Calculated properties

We ran PBE on cubic Fe$_{5}$O$_{12}$Tb$_{3}$ (Ia$\bar{3}$d, cubic) and found that its bulk modulus is 147 GPa.
When zinc-blende InP is calculated with PBE, the bulk modulus is 60 GPa. In experiments on it, the bulk modulus is 71.1 GPa (zincblende, ultrasonic).
When cubic TeZn is calculated with vdW-DF3-opt2, the bulk modulus is 47 GPa. Experiment gives it a bulk modulus of 51 GPa (zincblende).
We ran MS2 on Na2Mg(CO3)2 (R-3) and found that its bulk modulus is 75 GPa. In experiments on Na2Mg(CO3)2 (R-3), the bulk modulus is 68.6 GPa (single crystal, synchrotron single-crystal XRD in a diamond-anvil cell).
When hexagonal C$_{2}$GeTi$_{3}$ (P6$_{3}$/mmc, hexagonal) is calculated with r2SCAN, the bulk modulus is 188 GPa. In experiments on it, the bulk modulus is 186 GPa (300 K, ultrasonic pulse echo).
When GdAl2 (Fd-3m) is calculated with PBE, the bulk modulus is 76 GPa. When GdAl2 (Fd-3m) is measured, the bulk modulus is 75.3 GPa.
We ran PBE, Reuss's bound, as under hydrostatic pressure on dwornikite (NiSO$_{4}$·H$_{2}$O) and found that its bulk modulus is 56 GPa. When it is measured, the bulk modulus is 63.4 GPa (single crystal, single-crystal XRD in a diamond-anvil cell to 2.3 GPa).
When cubic HgTe (F$\bar{4}$3m, cubic) is calculated with r2SCANh, the bulk modulus is 42 GPa. Experiment gives HgTe (F-43m) a bulk modulus of 42.3 GPa (zincblende).
When Li2B4O7 (I41cd) is calculated with vdW-DF3-opt2, the bulk modulus is 40 GPa.
When ilmenite MgO$_{3}$Ti is calculated with r2SCAN, under hydrostatic pressure, the bulk modulus is 179 GPa. When it is measured, the bulk modulus is 161 GPa (single crystal, high-pressure single-crystal X-ray diffraction).
When cubic O$_{3}$Sc$_{2}$ is calculated with PET-OMat, Reuss's bound at 300 K, on a structure that the potential relaxed and DFT didn't, the bulk modulus is 158 GPa. As measured, O3Sc2 (Ia-3) has a bulk modulus of 189 GPa (powder, equation of state).
We ran BEEF-vdW on L10 IrNb and found that its bulk modulus is 251 GPa. In the lab, it shows a bulk modulus of 301 GPa (CuAu type).
When δ-NV is calculated with revPBE+D3, the bulk modulus is 345 GPa. Experiment gives NV (Fm-3m) a bulk modulus of 267.7 GPa (film, from elastic constants measured by line-focus acoustic microscopy).
When layered LiCoO2 (R-3m) is calculated with LDA, Reuss's bound, as under hydrostatic pressure, the bulk modulus is 167 GPa. Experimentally, it has a bulk modulus of 149 GPa (powder, high-pressure X-ray diffraction).
When filled skutterudite Fe$_{4}$P$_{12}$Pr is calculated with MS2, the bulk modulus is 160 GPa.
We ran PET-OMat, Reuss's bound at 300 K, on a structure that the potential relaxed and DFT didn't on perovskite O$_{3}$TiY and found that its bulk modulus is 173 GPa. As measured, it has a bulk modulus of 163 GPa (orthorhombic perovskite (GdFeO3 type), 295 K, synchrotron powder XRD in diamond-anvil cell).